DFT results

We ran r²SCAN on LaAu2CdGa2 (P-3m1, trigonal) (-1.5% [0001] uniaxial strain) and found that its volume is 21.0 Å³/atom.

We ran rev-vdW-DF2 on NiO2 (I41/amd, tetragonal) and found that its volume is 10.1 Å³/atom.

When La2Ru2CPb2 (C2/m, monoclinic) (at p = 0.5 GPa) is calculated with GGA-PBEsol, the volume is 22.1 Å³/atom.

We ran r²SCAN on NbAg8 (I4/mmm, tetragonal) and found that its volume is 17.4 Å³/atom.

When TaNi7 (P-6m2, hexagonal) is calculated with HSE, the volume is 11.2 Å³/atom.

In the lab, Fe2P2O7 (P21/c) shows a volume of 11.11 Å³/atom (298 K, diffraction). We ran GGA-PBEsol on Fe2P2O7 (P21/c, monoclinic) and found that its volume is 11.1 Å³/atom.

Experiment gives Ag3P11 (Cm) a volume of 20.31 Å³/atom (diffraction). We ran GGA-PBEsol on Ag3P11 (Cm) and found that its volume is 19.9 Å³/atom.

Experiment gives SrTiO3 (Pm-3m) a volume of 11.91 Å³/atom (diffraction). We ran r²SCAN on SrTiO3 (I4/m) and found that its volume is 14.1 Å³/atom.